First-principles data

| formula | symmetry | case | theory | remark | result | lab value |
|---|---|---|---|---|---|---|
| Hf₀.₅Zr₀.₅O₂ (Pca2₁) doped with Si at 6.25% of the cation sublattice | - | (111) epitaxial film, 0% biaxial strain, alloy modeled by one Hf₁₅Zr₁₅Si₂O₆₄ SQS | GGA-PBEsol | not checked against measurements | lattice constant a 5.268 Å; lattice constant b 5.022 Å; lattice constant c 5.031 Å | - |
| polar orthorhombic (Pca21) HfO2 with Ba on 6.25% of the cation sites and compensating vacancies on 3.12% of the O sites | - | stress-free, one quasi-random Hf30Ba2O62 cell | HSE | not checked against measurements | lattice constant a 5.293 Å; lattice constant b 5.038 Å; lattice constant c 5.123 Å | - |
| wurtzite-type AlN | - | (0001) layer biaxially strained by -1% | r2SCAN+rVV10 | not checked against measurements | lattice constant a 3.073 Å; lattice constant c 4.999 Å | - |
| Hf₀.₅Zr₀.₅O₂ doped with 12.5% Mo (cation-site basis) in the polar orthorhombic Pca2_1 phase, with 6.25% cation vacancies (cation-site basis) as charge compensation | - | fully relaxed, single Zr₁₄Hf₁₂Mo₄O₆₄ SQS | DFT-LDA | not checked against measurements | lattice constant a 5.228 Å; lattice constant b 4.952 Å; lattice constant c 5.002 Å | - |
| perovskite CaTiO₃ with 2 Al substituting for Ti and 1 O vacancy per 8 formula units | - | zero-stress geometry in P1, lowest-energy atomic arrangement found, axes chosen so that a_pc ≤ b_pc ≤ c_pc | GGA-PBEsol | not checked against measurements | lattice constant a 3.764 Å; lattice constant b 3.776 Å; lattice constant c 3.808 Å; volume per formula unit 54.12 Å³; mean bond angle at the anions that join octahedra 155.2 degrees; largest deviation of a cell angle from 90° 0.7 degrees | - |
| Al₀.₈₃Sc₀.₁₇N in the zinc blende structure with compensating vacancy concentrations of 2.08% on the cation sublattice and 2.08% on the nitrogen sublattice | - | fully relaxed, single Al₃₉Sc₈N₄₇ SQS | DFT-LDA | - | lattice constant a 4.422 Å | - |
| wurtzite-structure AlN containing 8.33 at.% indium and 8.33 at.% yttrium relative to total cations | - | fully relaxed, single Al₄₀In₄Y₄N₄₈ SQS | DFT-LDA | not checked against measurements | lattice constant a 3.178 Å; lattice constant c 5.057 Å | - |
| Pd3Pb2As | Cmc21 | axes c < b < a | r²SCAN | - | lattice constant a 11.987 Å; lattice constant b 6.899 Å; lattice constant c 5.846 Å | a = 11.857, b = 6.861, c = 5.808 Å (diffraction, on the paper's own axes) |
| Au₇Rb₃ | #65 | axes a < c < b | r²SCAN | - | lattice constant a 5.613 Å; lattice constant b 13.428 Å; lattice constant c 7.307 Å | a = 5.579, b = 13.267, c = 7.265 Å (diffraction, on the paper's own axes) |
| lutetium-doped AlN, hexagonal BN-like polymorph with planarity enforced, 33.3% cation-site doping | - | in-plane cell vectors of the wurtzite phase's (0001) plane scaled by 0% biaxial strain, one special quasi-random Al₃₂Lu₁₆N₄₈ cell | r2SCAN+rVV10 | not checked against measurements | lattice constant a 3.311 Å; lattice constant c 4.695 Å | - |
| Al₀.₆₇Sc₀.₃₃N:Ca (layered hexagonal, planarity enforced, Ca = 18.8% of cations, compensating V_N = 6.25% of N sites) | - | fully relaxed, single Al₂₃Sc₁₆Ca₉N₄₅ SQS | r2SCAN+rVV10 | not checked against measurements | lattice constant a 3.552 Å; lattice constant c 4.465 Å | - |
| layered hexagonal (held flat) Al0.67Sc0.33N with Y on 8.33% of the cation sites | - | clamped to the wurtzite phase's (0001) plane at +2% biaxial strain, one quasi-random Al28Sc16Y4N48 cell | DFT-LDA | not checked against measurements | lattice constant a 3.376 Å; lattice constant c 4.408 Å | - |